Calculated properties

Task: estimate the DD-RSH-CAM with spin-orbit coupling result for cotunnite (lead chloride).
Answer: calculated band gap 4.9 eV
Experiment gives it a band gap of 4.86 eV (probably a direct gap, at an unstated temperature, from optical spectra, on microcrystals embedded in NaCl).

Task: estimate the r2SCAN+rVV10 result for TaO2Cl [Cmcm].
Answer: bulk modulus 67 GPa